With PBEsol, we obtain for ScGa3Se4Te2 (C2) a volume per atom of 24.7 Å³/atom. Calculations on tetragonal Al2 Gd1 Pt5 (I4/mmm, No. 139) with r²SCAN yield a volume per atom of 15.9 Å³/atom. Calculations on tetragonal Ga1 Hg2 Li1 Te4 (I-42m, No. 121) with HSE06 yield a volume per atom of 32.6 Å³/atom. With rev-vdW-DF2, we obtain for Heusler ScPd2Sn a volume per atom of 18.0 Å³/atom. In experiments on it, the volume is 17.19 Å³/atom (diffraction).